Computed values

We ran DFT (r2SCAN) on Ti7PtAl24 [P4/mmm] and found that its elastic shear modulus is 86 GPa and its modulus of elasticity in tension is 207 GPa.
When dolomite CaMg(CO₃)₂ is calculated with r2SCAN+rVV10, the net magnetic moment μ is 0.00 Bohr magnetons per atom.
When TaS(0001) [No. 194] is calculated with r2SCAN+rVV10, the work function φ is 5.06 eV.
We ran DFT (r2SCAN) on CoSn3 [Cmce] and found that its crystallographic density Dx is 8.15 g/cm³, its ΔE vs. competing phases is 93 meV per atom, its cohesive energy per atom is 3.50 eV per atom and its DOS at the Fermi level is 0.33 per eV per atom.
We ran DFT (r2SCAN) on VF4 [P21/c] and found that its crystallographic density Dx is 3.30 g/cm³ and its cohesive energy per atom is 4.74 eV per atom. As measured, it has a density of 3.15 g/cm³ (293 K, pyknometry) and a cohesive energy of 4.63 eV per atom (heats of formation).
We ran DFT (r2SCAN) on the (10-14) surface of Tm3Mg2Al [P-3m1] and found that its work function φ is 3.34 eV.
When Hg₄SeS₃(110) [No. 31] is calculated with r2SCAN+rVV10, the E_surf is 0.27 J/m².
We ran HSE06, as a correction to r2SCAN+rVV10 on the (100) surface of TiV2O4 [Fd-3m] (remark: about 1.1 eV more on a face of like energy) and found that its ionization energy (HSE06) is 3.64 eV and its depth of the HSE06 conduction band edge below the vacuum level at the most stable surface is 1.68 eV.
We ran DFT (r2SCAN) on TiCu3 [P4/nmm] and found that its crystallographic density Dx is 7.70 g/cm³, its ΔE vs. competing phases is 80 meV per atom, its cohesive energy per atom is 4.12 eV per atom and its DOS at the Fermi level is 0.39 per eV per atom.
We ran a fit to the RPA's screening (on r2SCAN's bands) on Tl₃AgTe₂ [No. 14] and found that its range-separation parameter μ is 1.17 Å⁻¹.
We ran hybrid DFT (HSE06) on MgTi₂O₂(PO₄)₂ [No. 14] and found that its theoretical minimum direct energy gap is 5.27 eV, its crystallographic density Dx is 3.26 g/cm³ and its ΔE vs. competing phases is -6 meV per atom. When MgTi2O2(PO4)2 (P21/c) is measured, the band gap is 3.37 eV (powder, diffuse reflectance).
We ran DFT (r2SCAN) on W₃₁Ag [No. 225] and found that its E_f is 0.08 eV per atom.